{"formula": "In2Sb2STe5", "case": "2D form, constrained to the Bi2Sb2STe5 lattice", "xc": "DFT (PBEsol)", "calculated band gap [eV]": 0.00}
{"formula": "C2H12Al2N2", "sg": "P21/c", "xc": "r2SCAN+D4+SOC", "calculated band gap [eV]": 4.94}
{"formula": "Sc6AsP2Sb3", "sg": "C2/m", "case": "-1.5% biaxial strain in the (010) plane", "xc": "SevenNet-l3i5 (machine-learned potential)", "energy relative to the unstrained cell [meV/atom]": 3.651, "mean in-plane stress, positive in tension [GPa]": -1.772}
{"formula": "AsFI2", "sg": "Cm, monoclinic", "xc": "DFT-LDA", "remark": "doubtful", "mean electron effective mass [electron masses]": 0.29}
{"formula": "Al4CO4", "sg": "Cmc21, orthorhombic", "case": "+2% (001) biaxial strain, out-of-plane dimension fixed", "xc": "HSE06 hybrid DFT", "calculated band gap [eV]": 5.04}
{"formula": "Li2ScAlO4", "sg": "R-3m", "xc": "r2SCAN meta-GGA", "volume [Å³ per atom]": 11.2}
{"formula": "FeCoPb", "sg": "P63/mmc", "xc": "PET-OMat-S (machine-learned potential)", "formation energy [eV per atom]": 0.49}
{"formula": "Sc2Se2Te", "sg": "Immm, orthorhombic", "case": "under biaxial strain of +0.5% in the (001) plane", "xc": "DFT-LDA", "remark": "doubtful: the gap is so narrow that the bands may be inverted", "hole mass (harmonic mean over directions) [m_e]": 0.200}
{"formula": "Ir3CuAl4", "sg": "P4/mmm", "xc": "r2SCAN meta-GGA", "density of states within about 0.4 eV of the Fermi level [states/eV per atom]": 0.197}
{"formula": "RhSrO6Br", "sg": "P312, trigonal", "case": "constrained to the SrRhO6I lattice", "xc": "r2SCAN meta-GGA", "remark": "doubtful: two programs disagree under PBEsol", "calculated band gap [eV]": 0.71}
{"formula": "AlFe2V", "sg": "Fm-3m, cubic", "xc": "r2SCAN meta-GGA", "volume [Å³ per atom]": 11.3}
{"formula": "VBaSe3", "sg": "Pm-3m, cubic", "xc": "DFT (PBEsol)", "formation energy [eV per atom]": -1.09}
{"formula": "Ni2PtCoSi4", "sg": "Fmm2, orthorhombic", "case": "ordering with I4mm symmetry, 100% of pairs unlike", "xc": "LAK", "density of states within about 0.4 eV of the Fermi level [states/eV per atom]": 0.336}
{"formula": "Pt5Mo", "sg": "P-62m, hexagonal", "xc": "PET-OMAD-S (machine-learned potential)", "volume [Å³ per atom]": 14.9}
{"formula": "Si2H2Cl4", "sg": "P21/c, monoclinic", "xc": "rev-vdW-DF2", "remark": "doubtful: it includes the strain energy of another functional's geometry", "formation energy [eV per atom]": -0.85}
{"formula": "Mn2Ba6N6O", "sg": "R-3, rhombohedral", "xc": "PET-OMat-S (machine-learned potential)", "shear modulus (Hill average) [GPa]": 26.36, "Young's modulus (Hill average) [GPa]": 67.04, "elastic constant C11 [GPa]": 93.87, "elastic constant C12 [GPa]": 29.08, "elastic constant C13 [GPa]": 31.01, "elastic constant C33 [GPa]": 73.10}
{"formula": "C6H18BGaO", "sg": "P21/c", "xc": "rVV10", "calculated band gap [eV]": 5.23}
{"formula": "indium β-alumina (Al11InO17)", "xc": "DFT (PBEsol)", "static dielectric constant": 14.6}
{"formula": "CuSr2O2I", "sg": "R-3m, rhombohedral", "case": "-2.4% (0001) biaxial strain, out-of-plane dimension fixed", "xc": "GW (G0W0 from r2SCAN)", "calculated smallest direct gap [eV]": 3.799}
{"formula": "rhombohedral AlLaO3", "sg": "R-3c, rhombohedral", "case": "applied [1-100]–[11-20] shear of +1.2%", "xc": "r2SCAN0", "calculated smallest direct gap [eV]": 6.391, "observed": "unstrained AlLaO3 (R-3c): band gap = 5.6 eV (single crystal, optical measurement)"}
{"formula": "NiCo2Si2", "sg": "P3m1, trigonal", "xc": "BEEF-vdW", "net magnetic moment [μB per atom]": 0.27}
{"formula": "NiCo2FeMn", "sg": "Fmm2, orthorhombic", "case": "+2.4% (001) biaxial strain, out-of-plane dimension fixed", "xc": "r2SCAN meta-GGA", "net magnetic moment [μB per atom]": 2.05}
{"formula": "Ge3Si3N8", "sg": "C2, monoclinic", "xc": "DFT (PBEsol)", "volume [Å³ per atom]": 10.4}
{"formula": "C14H10Br4FeS9", "sg": "P-1", "case": "at 4 GPa", "xc": "r2SCAN0", "largest spin moment on one atom [μB]": 4.059}
{"formula": "Ge4SSeTe2", "sg": "R3m, rhombohedral", "case": "ordering with R3m symmetry, 10% of pairs unlike", "xc": "PET-MAD-S 1.6 (machine-learned potential)", "formation energy [eV per atom]": -0.08}
{"formula": "Zn3Mg2S5", "sg": "I-4m2, tetragonal", "case": "constrained to the Mg2Cd3S5 lattice", "xc": "PBEsol+D3(BJ)", "mean electron effective mass [electron masses]": 0.18}
{"formula": "In5Ti4Zn", "sg": "P4/mmm, tetragonal", "xc": "r2SCAN meta-GGA", "volume [Å³ per atom]": 19.1}
{"formula": "PSF3", "sg": "Pmn21, orthorhombic", "xc": "DD-r2SCANH", "calculated smallest direct gap [eV]": 8.883}
{"formula": "Nb2MoTe6", "sg": "C2/m", "xc": "rev-vdW-DF2", "remark": "doubtful", "density of states within about 0.2 eV of the Fermi level [states/eV per atom]": 0.359}
{"formula": "SnPb3Se4", "sg": "C2/m, monoclinic", "case": "under 2 GPa pressure", "xc": "DFT (PBEsol)", "volume [Å³ per atom]": 26.9}
{"formula": "YUO4", "sg": "P4/mmm", "xc": "rVV10+U", "net magnetic moment [μB per atom]": 0.17}
{"formula": "Hg8SeTe7", "sg": "Pmm2, orthorhombic", "case": "under biaxial strain of -2.4% in the (001) plane", "xc": "DFT (PBEsol)", "energy relative to the unstrained cell [meV/atom]": 4.805, "mean in-plane stress, positive in tension [GPa]": -0.971}